Benchmark for C2Cl6 (Pnma)

Volume
- calculated, r²SCAN+rVV10: 21.69 Å³/atom
- expt.: 22.25 Å³/atom (100 K, diffraction)
- expt.: 23.49 Å³/atom (293 K, diffraction)